Calculated properties

WSe2 (P42/mnm) by LDA (remark: without LO-TO splitting) → maximum zone-center phonon frequency (no LO-TO splitting) 297 cm⁻¹ [expt.: WSe2 (P63/mmc): highest zone-centre phonon 310 cm⁻¹ (resonant Raman scattering)]
Cd4HgTe5 (Imm2) by MACE-MPA-0 (machine-learned potential) (remark: without LO-TO splitting) → maximum zone-center phonon frequency (no LO-TO splitting) 144 cm⁻¹
TaNb2N3 (R32), (0001) in-plane biaxial strain of -3%, no out-of-plane cell relaxation by PET-MAD-S 1.6 (machine-learned potential) (remark: without LO-TO splitting) → maximum zone-center phonon frequency (no LO-TO splitting) 632 cm⁻¹
ZrPtGe (F-43m) by PET-OMat-S+D3(BJ) (machine-learned potential) (remark: without LO-TO splitting) → maximum zone-center phonon frequency (no LO-TO splitting) 212 cm⁻¹